Simulation summary

Ti8Al2CN3O2 in Cm | HSE06 (remark: doubtful: it includes the strain energy of another functional's geometry) | mixing energy relative to Ti₄AlC₂O and Ti₄AlN₂O in the P6̄m2 structure: -14.98 meV/atom
BiGaSb₂Te₆ in P1, no. 1, neutral missing tellurium atom (next to 2 Ga), 30-atom supercell, elemental reference states | r2SCAN+D3(BJ) | energy of formation: 1.2 eV
AlAsIn₃P₃ in Cm, no. 8 | r2SCAN+rVV10 | computed largest Eg near the Fermi energy: 1.369 eV | computed HOMO-LUMO gap: 1.369 eV
Si₁₀VW₄ in Fmmm, no. 69, neutral missing tungsten atom (site 2 of 2), 45-atom supercell, elemental reference states | r2SCAN+rVV10+SOC (remark: doubtful: it includes the strain energy of another functional's geometry) | energy of formation: 3.8 eV
MoNbS₆Ti, 2D sheet | LDA (VWN) (remark: doubtful: it includes the strain energy of another functional's geometry) | mixing energy relative to isostructural Ti₂MoS₆ and Nb₂MoS₆ sheets: 12.20 meV/atom
Nb₃Ru₅Ti₂, slab model of the (100) surface, roughly 13 Å in thickness, a {211} face of the cubic parent, outermost ruthenium substituted with nickel | r²SCAN | density of states N(E) averaged over approximately EF ± 0.2 eV: 0.570 states/eV per atom
cubic zinc telluride, cobalt-for-zinc substitution, sublattice concentration 1/27 | HSE06 (remark: doubtful: the step to a band edge, which was taken from another method's bands, may not hold here) | computed largest Eg near the Fermi energy: 2.028 eV | computed HOMO-LUMO gap: 2.028 eV [lab value: undoped ZnTe (F-43m): band gap 2.39 eV (2 K)]
Ru₅YZr₄ in P4/mmm, no. 123, (110) slab, 9.2-Å-thick slab | vdW-DF2 | density of states N(E) averaged over approximately EF ± 0.2 eV: 0.929 states/eV per atom
VHfTaC3 in I4mm | HISS+SOC | computed band gap: 0.0 eV
ErRu2Si2 in I4/mmm, (100) surface, 6.2 Å film | GGA-PBEsol | WF: 4.3 eV
molybdenum mononitride in P31c, no. 159, magnesium-for-molybdenum substitution (site 1 of 2), sublattice concentration 1/24 | r²SCAN | density of states N(E) averaged over approximately EF ± 0.4 eV: 0.377 states/eV per atom
MgLa2O4 in Cmce, (110) surface, 10.0 Å film | LDA | E_vac − E_CBM: 1.9 eV